DFT results

* orthorhombic Te2SO7 [Pmn21, orthorhombic], vacancy on the O sublattice, 2a site at (0, 0.06, 0.09): DD-RSH-CAM (remark: The perfect crystal gains by a distortion that a defect or a carrier set off in another calculation, so it is probably unstable at 0 K, and these numbers are for the undistorted form) transition level (2+/0) above E_v 2.61 eV, transition level (2+/0) below E_c 3.01 eV, acceptor level (0/-) above E_v 3.64 eV, acceptor level (0/-) below E_c 1.98 eV
* Gd0.875Y0.125VO3 [Pnma], random alloy: r2SCAN+U formation energy -3.2 eV/atom
* cubic Y2O3 [Ia-3], C on O's site: DFT-HSE06 (remark: further charges may be stable) acceptor level (0/-) above E_v 3.44 eV, acceptor level (0/-) below E_c 2.21 eV, double acceptor level (-/2-) above E_v 4.17 eV, double acceptor level (-/2-) below E_c 1.48 eV
* rhombohedral KZn4P3 [R-3m, rhombohedral], interstitial Zn, at the allowed chemical potentials that minimize its formation energy: r2SCAN with HSE06 band edges (remark: further charges may be stable) formation energy at the VBM for charge state +2 0.65 eV, formation energy at the VBM for charge state 0 2.00 eV
* trigonal MnTe2 [P-3m1, trigonal]: r2SCAN+rVV10 mean atomic volume 26 Å³ per atom [experiment: MnTe2 (Pa-3): volume 27.89 Å³/atom (diffraction)]
* NpOs2 [Fd-3m], (111) surface, ending in half a plane of Os over Np: DFT-r2SCAN electron work function 3.0 eV
* tetragonal Sr3TiRuO7 [I4mm, tetragonal], (103) surface plane, top layer O, then TiO and, on the other side, top layer O, then Sr and RuO: DFT-r2SCAN surface energy averaged over both terminations 1.46 J/m2, tensile surface stress averaged over both faces and all in-plane directions 0.1 N/m
* rhombohedral KDyS2 [R-3m, rhombohedral], P on the S site, at the allowed chemical potentials that minimize its formation energy: r2SCAN+rVV10 with HSE06 band edges ΔH_f (E_F = E_VBM + E_g/2) 1.31 eV
* Cu2Al2Se3S [C2], Se vacancy, site 2a at 0 0.73 0: r2SCAN with HSE06 band edges luminescence band width at room temperature for capture of a hole by the defect with charge -1 0.25 eV
* YInSe3 [R3m]: r2SCAN+rVV10 energy per unit area required to peel a layer from the bulk 24.0 meV/Å², E_exfol/atom 71 meV/atom, electrostatic potential step across the monolayer 2.00 eV, out-of-plane distance between a layer's outermost nuclei 6.76 angstrom, lattice strain on going from bulk to free-standing monolayer 0.0 %
* tetragonal RhPtIn4 [P4/mmm, tetragonal], (100) surface plane, top layer half a plane of RhIn2, then PtIn2: DFT-r2SCAN isotropic surface stress f (tensile positive) 0.6 N/m
* monoclinic V2P5O16 [P2/c, monoclinic]: DFT-r2SCAN local magnetic moment on V 1.18 μ_B
* BaRh2(P2O7)2 [P-1], (001) surface, ending in O over O, from the bulk band edges: DFT-HSE06 IP 9.3 eV
* orthorhombic CaPtAl [Pnma, orthorhombic], single gold impurity atom: DFT-r2SCAN (remark: it replaces Pt) enthalpy of solution at saturation 0.10 eV, ΔV 4.5 Å³ per solute atom
* tetragonal CaLaCuAl7 [P4mm, tetragonal], (001) surface plane, top layer half a plane of Ca, then Al: DFT-r2SCAN electron work function 3.3 eV
* orthorhombic YGaS3 [Ama2, orthorhombic], Si on the Ga site, at the allowed chemical potentials that minimize its formation energy: r2SCAN+rVV10 with HSE06 band edges (remark: further charges may be stable) formation energy at the VBM for charge state +1 -1.41 eV, formation energy at the VBM for charge state -1 4.04 eV